DFT results

- tetragonal Ti₂TaW₅ (P4₂/mmc, no. 131): N12 heat of formation 0.00 eV/atom
- tetragonal NiNb₂O₆ (P-42₁m, no. 113): N12 (remark: doubtful: it includes the strain energy of another functional's geometry) total energy with respect to the Cmmm-ordered phase -42.97 meV/atom
- orthorhombic Fe₃Zn (Immm, no. 71): DFT (r2SCAN) volume 12.2 Å3/atom
- orthorhombic AgS₂TaO₇ (Cmcm, no. 63): PET-OMat-S+D3(BJ) (machine-learned potential) volume 13.9 Å3/atom
- monoclinic V₂TiReS₈ (Pm, no. 6): r2SCAN+D3(BJ) DOS within ~0.4 eV of EF 0.456 states/eV per atom
- orthorhombic La₂NiPdZn (Imm2, no. 44): DFT (PBEsol) DOS within ~0.2 eV of EF 0.791 states/eV per atom
- tetragonal MgCoPd₂B (P4/mmm, no. 123): DFT (r2SCAN) heat of formation -0.26 eV/atom
- stannite Cu2CdSnSe4 (I-42m), -3% uniaxial strain along [100]: vdW-DF volume 27.6 Å3/atom [measured: unstrained Cu2CdSnSe4 (I-42m): volume = 24.26 Å³/atom (diffraction)]
- orthorhombic Ba₂HgAs₂ (Cmc2₁, no. 36), biaxially strained by -2.4% in the (001) plane: TASK calculated energy gap 0.76 eV
- cubic perovskite CsPbBr₃: TASK harmonic mean of the directional hole effective masses 0.187 m0 [measured: CsPbBr3 (Pnma): hole mass = 0.24 m_e (single crystal, angle-resolved photoelectron spectroscopy)]
- orthorhombic AlSeCl (Pmmn, no. 59), at 1 GPa: DD-r2SCANH calculated energy gap 2.67 eV
- orthorhombic Y₄IrTe₃ (Cmmm, no. 65), ordered Imma structure: PET-OMAD-S (machine-learned potential) heat of formation -1.22 eV/atom